Simulation summary

Calculations on hexagonal MoPBr (P$\bar{6}$m2, #187) (P = 6 GPa) with PBE+D3(BJ) yield a lattice constant a of 3.119 Å, a length of lattice vector c of 11.87 Å, a ρ of 6.868 g/cm^3, a mean nearest-neighbour (NN) spacing of 2.511 Å, a minimum distance from Mo to its nearest neighbors of 2.419 Å and a distance from Mo to its farthest first-shell neighbor of 2.604 Å. With r2SCAN, we obtain for tetragonal tantalum dioxybromide (P4/mmm, #123) a formation energy from the elements of -2.3 eV per atom. With PW91, we obtain for cassiterite (tin dioxide) ((001) in-plane biaxial strain of +3%) a total energy per atom referenced to zero strain of 16.21 meV/atom and a direction-averaged in-plane stress σ$_{ip}$ (positive for tension) of 6.333 GPa. With PET-OMat-S (machine-learned potential), we obtain for orthorhombic InCuCoSb (Pmn2$_{1}$, #31) ((001) in-plane biaxial strain of -1.2%) a total energy per atom referenced to zero strain of 1.609 meV/atom and a direction-averaged in-plane stress σ$_{ip}$ (positive for tension) of -1.232 GPa. With PBE, we obtain for perovskite yttrium chromite (under biaxial strain of -1.5% in the (001) plane, other dimensions fixed) (remark: not the ground state) a maximum site-projected spin moment of 2.742 μ_B, a total energy per atom referenced to zero strain of 7.609 meV/atom and a direction-averaged in-plane stress σ$_{ip}$ (positive for tension) of -7.083 GPa. As measured, YCrO3 (Pnma) has an ordered moment of 2.45 μB (for Cr, at 12 K, by neutron diffraction, on a powder). Calculations on rhombohedral ordered Ga$_{0.6}$Al$_{0.4}$P$_{0.2}$As$_{0.8}$ (R3m, #160) with PBE yield a volume of 23 Å3/atom. Calculations on SnMoS2Se2 (P3m1) (-0.75% biaxial strain in the (0001) plane) with LDA yield a calculated energy gap of 0.0 eV. With PBE, we obtain for β-silicon nitride ((0001) in-plane biaxial strain of -1%) a direction-averaged hole mass m$_{h}$ (harmonic mean) of 1.003 mₑ and a direction-averaged in-plane stress σ$_{ip}$ (positive for tension) of -5.546 GPa. With r2SCAN, we obtain for Li2Ni2B2O7 (P-31c) a maximum site-projected spin moment of 1.850 μ_B. With HSE06+D3(BJ), we obtain for rhombohedral ordered In$_{0.5}$Al$_{0.5}$P$_{0.5}$As$_{0.5}$ (R3m, #160) a calculated smallest direct gap of 1.387 eV. Calculations on trigonal ordered Cd$_{0.5}$Zn$_{0.5}$Te (P3m1, #156) (under biaxial strain of +1.5% in the (0001) plane, other dimensions fixed) with PBE yield a softest optical mode frequency at q = 0 (negative if unstable) of 35.51 cm⁻¹. Calculations on HfO2 (P42/nmc) with HSE06@PBE yield a calculated energy gap of 6.4 eV. When HfO2 (phase not stated) is measured, the band gap is 5.9 eV. With PBE+U, we obtain for Rb2V8O17 (C2/m) a magnetization M of 0.3 μ_B/atom. With PBE, we obtain for Ag2CuSn (Pmm2) (+2% biaxial strain in the (001) plane, other dimensions held) a calculated energy gap of 0.0 eV. With r2SCAN, we obtain for monoclinic RuHfSr$_{2}$O$_{6}$ (C2/m, #12) ((001) in-plane biaxial strain of +4.5%) a DOS near E$_{F}$ (about ±0.2 eV) of 0.160 states/eV per atom, a degree of spin polarisation around E$_{F}$ of -99.99 %, a maximum site-projected spin moment of 1.499 μ_B, a total energy per atom referenced to zero strain of 37.30 meV/atom and a direction-averaged in-plane stress σ$_{ip}$ (positive for tension) of 10.71 GPa. Calculations on trigonal ordered AlP$_{0.5}$As$_{0.5}$ (P3m1, #156) with PBEsol+D3(BJ) yield a calculated smallest direct gap of 1.930 eV.